Computed values

compound; symmetry; system; experimental value; functional; remark; result
rhombohedral Al2CS; R3m, rhombohedral; (11-20) face, 8.5 Å thick; -; r2SCAN meta-GGA; -; DOS within ~0.2 eV of E_F 0.234 states/eV per atom
trigonal ordered GaTe0.5Se0.25S0.25; P3m1, trigonal; neutral sulfur-on-tellurium antisite defect (S_Te) (site 2 of 2), 32 atoms per supercell; -; PBE+D3(BJ); -; "computed largest gap near E_F 0.446 eV; computed energy gap between occupied and unoccupied states 0.446 eV"
monoclinic TaNbO5; Pm, monoclinic; biaxially strained by +2.4% in the ordered crystal's own (001) plane; -; r2SCAN meta-GGA; -; "computed largest gap near E_F 1.872 eV; computed energy gap between occupied and unoccupied states 1.872 eV"
cubic WReO6; Fm-3m, cubic; tungsten-site niobium (Nb_W), sublattice concentration 1/4; -; DFT (PBE); doubtful; substitution energy -0.97 eV
monoclinic ordered Zr0.5Ti0.5Cu; Cm, monoclinic; -; -; r2SCAN meta-GGA; -; DOS within ~0.4 eV of E_F 0.959 states/eV per atom
orthorhombic ordered Cs0.25Na0.25K0.5Cl; Amm2, orthorhombic; -; -; r2SCAN meta-GGA; -; volume per atom 32.6 A^3/atom
orthorhombic TaW; Cmmm, orthorhombic; (100) face, 8.1 Å thick; -; r2SCAN meta-GGA; doubtful: it includes the strain energy of another functional's geometry; E_surf 3.60 J m⁻²
monoclinic ordered SnS1.5Se0.5; Cm, monoclinic; 2D sheet, 1 ML; -; MACE-MPA-0+D3(BJ) (machine-learned potential); -; E_f -0.42 eV atom⁻¹
orthorhombic PdNiGe; Amm2, orthorhombic; -; -; DFT (PBE); -; volume per atom 13.9 A^3/atom
Au2Ni3Sn2; C2/m; (001) surface, 15.1 Å film; -; DFT (PBE); -; E_surf 0.96 J m⁻²
δ-molybdenum mononitride; P63mc, hexagonal; molybdenum-site tungsten (W_Mo) (site 2 of 2), with 4.17% tungsten; -; DFT (PBEsol); -; DOS within ~0.4 eV of E_F 0.400 states/eV per atom
zinc-blende gallium nitride; -; (110) face, 9.7 Å thick; -; r2SCAN meta-GGA; doubtful: it includes the strain energy of another functional's geometry; E_surf 1.97 J m⁻²
Sn2SSe2Te; Pm; sheet, 1 layer; -; rev-vdW-DF2; -; DOS within ~0.2 eV of E_F 0.212 states/eV per atom
trigonal Cd2AsCl; P3m1, trigonal; (11-20) face, 4.5 Å thick; -; HSE06 hybrid DFT; -; computed band gap 2.50 eV
zinc-blende ZnTe; -; (110) face, 6.6 Å thick; surface energy 0.56 J/m² ((110) face, fracture energy, fracture experiments); DFT (PBEsol); doubtful: it includes the strain energy of another functional's geometry; E_surf 0.43 J m⁻²
InAlPSb; R3m; -; -; optB86b-vdW; -; computed energy gap between occupied and unoccupied states 0.107 eV
rhombohedral NiPt; R-3m, rhombohedral; -; Ni0.5Pt0.5 (alloy, Fm-3m): saturation moment per atom 0.22 μB (average moment per atom); DFT (PBE); -; net magnetization 0.50 μB/atom
cubic Cs3AlF6; Fm-3m; neutral Al vacancy, 40-atom cell; -; r2SCAN meta-GGA; -; "total spin moment m_s of the cell 3 μB; max. atomic spin moment m_s 0.406 μB"
orthorhombic AlBP2; Pmc21, orthorhombic; -; -; SCAN; -; hole effective mass (harmonic mean over directions) 0.400 m_e
wurtzite InP; P63mc; (11-20) surface, 6.3 Å film; InP (F-43m): ionisation energy 5.7 eV (sum of gap and electron affinity); DFT (PBE); -; ionisation energy 5.48 eV
hexagonal PdNiSi; P-62m, hexagonal; (10-10) face, 10.7 Å thick; -; DFT (PBE); -; DOS within ~0.2 eV of E_F 0.353 states/eV per atom
trigonal CoCuSn2; P-3m1, trigonal; neutral tin-on-copper antisite defect (Sn_Cu), supercell size: 36 atoms, reference: pure elements; -; DFT (PBEsol); -; ΔE_f 0.60 eV
tetragonal magnesium silver antimonide; I-4m2, tetragonal; neutral missing magnesium atom (v_Mg), 24-atom supercell at +1.2% (001) epitaxial strain; -; DFT-LDA; -; DOS within ~0.4 eV of E_F 0.229 states/eV per atom
rhombohedral Mo2P2O; R-3m, rhombohedral; (0001) face, 18.6 Å thick; -; PET-MAD-S 1.6 (machine-learned potential); -; E_surf 0.94 J m⁻²
Fe; -; (110) film, about 11 Å thick, with Pd for the outermost Fe; -; DFT (PBEsol); doubtful; "avg. NN distance r_NN 2.399 angstrom; distance between the outermost atomic planes 10.17 angstrom; nearest-neighbour separation between a substitutional atom and the host film 2.554 angstrom"
tetragonal Na2SeO; P4/mmm, tetragonal; neutral missing oxygen atom (v_O), 32 atoms per supercell; -; DFT (PBE); -; "mean outward displacement of first-shell atoms from the defect site 0.145 angstrom; greatest distance moved by any host atom 0.243 angstrom"
HfZrGe2O8; P422; neutral O vacancy, 24-atom cell; -; DFT (PBEsol); -; greatest distance moved by any host atom 0.338 angstrom
chalcopyrite cadmium tin phosphide; -; -; -; PBE+D3; -; volume per atom 25.5 A^3/atom
tetragonal Cd3STe2; I-4m2, tetragonal; (100) face, 9.1 Å thick; -; DFT (PBEsol); doubtful: it includes the strain energy of another functional's geometry; E_surf 0.27 J m⁻²
orthorhombic ordered Ga0.5Al0.5N; Pmn21, orthorhombic; -; -; DFT (PBEsol); -; "cell length a 3.146 angstrom; unit cell dimension b 5.447 angstrom; c 5.093 angstrom; density 4.746 g/cm^3; avg. NN distance r_NN 1.902 angstrom; Ga–neighbour distance averaged over the 4 closest atoms 1.944 angstrom"
trigonal ordered MoS0.5Se1.5; P3m1, trigonal; neutral missing molybdenum atom (v_Mo) (next to 6 Se), 24 atoms per supercell; -; PBE+D3(BJ); -; computed energy gap between occupied and unoccupied states 0.000 eV
VTaC2; -; slab model of the (11-20) surface, slab thickness ca. 9 Å, Miller indices {110} in the underlying cubic lattice, W substitution at the outermost V positions; -; r2SCAN meta-GGA; -; computed band gap 0.00 eV